Calculated properties

Formula; Symmetry; System; Theory; Result; experiment
triclinic ReYNSeF₂; P1; -; r2SCAN+rVV10; magnetic moment 0.00 μB/atom; -
hexagonal MgCuOF₂; P6₃/mmc; -; DFT (r2SCAN); "density 3.31 g/cm³; energy above competing phases 249 meV/atom; cohesive energy 4.40 eV/atom; states at Fermi level 0.30 per eV per atom"; -
monoclinic TaMg₄N₄; P2₁/c; -; DFT (r2SCAN); "density 5.13 g/cm³; energy above competing phases 64 meV/atom; cohesive energy 4.85 eV/atom; states at Fermi level 0.08 per eV per atom"; -
triclinic Ba₂Fe₂O₅ (dibarium ferrite); P1; -; DFT (r2SCAN); "density 5.68 g/cm³; energy above competing phases 15 meV/atom; cohesive energy 5.40 eV/atom"; -
tetragonal SnMnO₄; I4₁md; -; r2SCAN+U; bulk modulus 218 GPa; -
orthorhombic MoPO₄; Cmcm; -; DFT (r2SCAN); "shear modulus 46 GPa; Young's modulus 120 GPa"; -
orthorhombic Nb₃Si; Cmcm; spin-paired calculation; DFT (r2SCAN); volume 17.1 Å³/atom; Nb3Si (Pm-3m): volume 18.79 Å³/atom (diffraction)
tetragonal Ga₂Fe₂Ge₃; P4/nmm; -; DFT (r2SCAN); "largest atomic moment 2.28 μB; magnetisation 0.00 T; size of the spin polarisation at Fermi level 0.00 %; lead of parallel spins over the best other order -158 meV per magnetic atom"; -
sarcopside-type nickel orthophosphate; -; -; r2SCAN+U; bulk modulus 113 GPa; -
trigonal GaRhMn(01-13) surface; P3m1; -; DFT (r2SCAN); surface energy 1.49 J/m2; -
monoclinic AlVO₄B; P2₁/c; -; r2SCAN+U; energy above competing phases 17 meV/atom; -
orthorhombic RaRbAs; Pnma; -; DFT (r2SCAN); "shear modulus 8 GPa; Young's modulus 22 GPa"; -